Simulation summary

lanthanum zirconate [Fd-3m, No. 227]; r2SCAN0; bulk modulus B 179 GPa; vs expt.: bulk modulus = 171 GPa (pyrochlore, 298 K, value for fully dense material, ultrasonic pulse-echo)
KI [Fm-3m]; r2SCAN; volume 45 Å³ per atom; vs expt.: volume = 44.09 Å³/atom (diffraction)
gray arsenic [R-3m, No. 166]; r2SCAN+D3; G (polycrystalline average) 30.2 GPa; tensile modulus (isotropic) 73.7 GPa; polycrystalline Poisson's ratio ν 0.220; C11 142 GPa; C12 48.1 GPa; C13 30.6 GPa; vs expt.: Young's modulus = 39 GPa, C11 = 130.2 GPa (single crystal, ultrasonic pulse echo), C12 = 30.3 GPa (trigonal, single crystal, 298 K), C13 = 62.3 GPa (295 K, quoted from Pace et al.)
rock-salt NaF [Fm-3m]; vdW-DF2; TO phonon wavenumber at the Brillouin zone centre 246 1/cm; vs expt.: zone-centre TO phonon = 244 cm⁻¹ (cubic)
RbTi₂(PO₄)₃ [R-3c, No. 167]; vdW-DF3-opt2, Reuss's bound, as under hydrostatic pressure; bulk modulus B 114 GPa; vs expt.: bulk modulus = 104 GPa (R-3c, single crystal, high-pressure single-crystal XRD)
Ni₂VGa [Fm-3m, No. 225]; PBE0; local spin moment on Ni 0.11 μ_B; local spin moment on V 0.49 μ_B
orthorhombic potassium thioantimonate; RPBE (remark: the highest polar mode's); TO phonon wavenumber at the Brillouin zone centre 353 1/cm
rock-salt barium oxide, single point on the r2SCAN geometry; QSGW with the vertex; calculated band gap 4.7 eV; vs expt.: band gap = 3.8 eV (cubic, 300 K)